Computed values

We ran DFT-r2SCAN on Ni1 Ta3 (P42/n) and found that its formation energy is -0.07 eV per atom.

We ran DFT-r2SCAN on copper metaborate CuB2O4 and found that its formation energy is -2.09 eV per atom.

We ran DFT-r2SCAN on Li2 Se2 (P-1) and found that its formation energy is -1.02 eV per atom.

We ran HSE06+D3 on Sc1 Sr1 Te4 Y1 (Pnma) and found that its formation energy is -1.72 eV per atom.

We ran DFT-r2SCAN on Co6 Fe1 In3 (P21/m) and found that its formation energy is 0.10 eV per atom.

When Mo2 Ta1 (I4/mmm) is calculated with DFT-r2SCAN, the formation energy is -0.18 eV per atom.

When Bi3OsTa12O36 (Cm) is calculated with DFT-r2SCAN, the formation energy is -2.67 eV per atom.

When Ga2 La1 Ru1 (Pnma) is calculated with r²SCAN+rVV10, the formation energy is -0.64 eV per atom.

We ran DFT-HSE06 on ordered Ga0.5Al0.5Te (P-6m2) and found that its formation energy is -0.48 eV per atom.

We ran DFT-r2SCAN on SrWO3 (Pm-3m) and found that its formation energy is -2.57 eV per atom.

When Co1 Nb4 O32 Sr23 (Cm) is calculated with DFT-r2SCAN, the formation energy is -2.90 eV per atom.

When MgV2O6 (C2/m) is calculated with HSEsol, the formation energy is -2.58 eV per atom. Experimentally, it has a formation enthalpy of -2200.5 kJ/mol, or -2.5341 eV/atom (298 K).

We ran r²SCAN+rVV10 on SnB2O3F2 (P31m) and found that its formation energy is -2.57 eV per atom.

When SrPd5Sn3 (Cmcm) is calculated with DFT-r2SCAN, the formation energy is -0.60 eV per atom.

We ran HSE06+D3 on Bi2In4Te9 (P21/m) and found that its formation energy is -0.29 eV per atom.

When As1 Cu1 Tl2 (R3m) is calculated with DFT-r2SCAN, the formation energy is -0.05 eV per atom.

When Rb2 Si1 Te5 (I4/mcm) is calculated with DFT-r2SCAN, the formation energy is -0.61 eV per atom.

When Ge (non-spin-polarized) is calculated with DFT-r2SCAN, the formation energy is 0.00 eV per atom.

When Al2 Fe3 W1 (Cmmm) is calculated with DFT-r2SCAN, the formation energy is -0.09 eV per atom.

We ran DFT-r2SCAN on Rb24Pb7AsF48 (P1) and found that its formation energy is -2.69 eV per atom.

When MgZr2O5 (Cmcm) is calculated with DFT-HSE06, the formation energy is -3.37 eV per atom.

When Ti5SiSb2 (I4/mcm) is calculated with DFT-PBEsol, the formation energy is -0.71 eV per atom.

We ran r²SCAN+rVV10 on Ag4 Se5 Sn1 (P21/c) and found that its formation energy is -0.18 eV per atom.

When Mg2CdSeS2 (Cmc21) is calculated with DFT-r2SCAN, the formation energy is -1.33 eV per atom.

When Al1 Ir1 Sc1 (Pnma) is calculated with DFT-r2SCAN, the formation energy is -1.04 eV per atom.

When rhombohedral LaFeO3 is calculated with r²SCAN+U, the formation energy is -2.84 eV per atom. As measured, LaFeO3 (Pnma) has a formation enthalpy of -1374 kJ/mol (298 K).

We ran HSE06+D3 on H1 In1 O2 (Pmn21) and found that its formation energy is -1.50 eV per atom.

We ran DFT-r2SCAN on K2ZnSnTe4 (I-42m) and found that its formation energy is -0.78 eV per atom.

We ran r²SCAN+U on ZnV2O6 (P-1) and found that its formation energy is -2.20 eV per atom.

When Ga2 S2 Te1 (I41md) is calculated with DFT-HSE06, the formation energy is -0.69 eV per atom.

We ran DFT-r2SCAN on Au1 O2 Pd1 (C2/m) and found that its formation energy is -0.34 eV per atom.

We ran DFT-HSE06 on Bi1 Ca1 O5 Ta1 (P21/c) and found that its formation energy is -2.47 eV per atom.